{"compound": "lithium hexafluoroarsenate (LiAsF6)", "space_group": "R-3, rhombohedral", "system": "+1.12% shear strain between [11-20] and [1-100]", "method": "HSE06", "calculated bandgap [eV]": 7.56}
{"compound": "nickel disilicide (NiSi2)", "space_group": "Fm-3m, cubic", "system": "+3% biaxial strain in the (111) plane", "method": "r2SCAN", "atomic volume [Å³/atom]": 13.5, "measured": "unstrained NiSi2 (Fm-3m): volume 13.17 Å³/atom (diffraction)"}
{"compound": "yttrium oxytelluride (Y2O2Te)", "space_group": "I4/mmm, tetragonal", "system": "-1% biaxial strain in the (001) plane", "method": "CHGNet 0.3.0+D3(BJ) (machine-learned potential)", "strain energy per atom [meV per atom]": 1.979, "average in-plane stress (tensile positive) [GPa]": -1.683}
{"compound": "W6ZnSiSe6", "space_group": "P-6, hexagonal", "system": "at 9 GPa", "method": "PBE", "electronic density of states near the Fermi level (within about 0.4 eV) [states/eV per atom]": 0.299}
{"compound": "HfZr3Si4O4", "space_group": "I4mm, tetragonal", "method": "MACE-MPA-0 (machine-learned potential)", "atomic volume [Å³/atom]": 13.3}
{"compound": "Sc3Ta2", "space_group": "P3m1, trigonal", "method": "PBEsol", "atomic volume [Å³/atom]": 20.4}
{"compound": "Ru4GeSi3", "space_group": "R3, rhombohedral", "method": "SevenNet-0 (machine-learned potential)", "remark": "without LO-TO splitting", "top zone-centre optical mode [cm^-1]": 346}
{"compound": "Al6P5As", "space_group": "C222, orthorhombic", "method": "r2SCAN", "calculated bandgap [eV]": 1.80}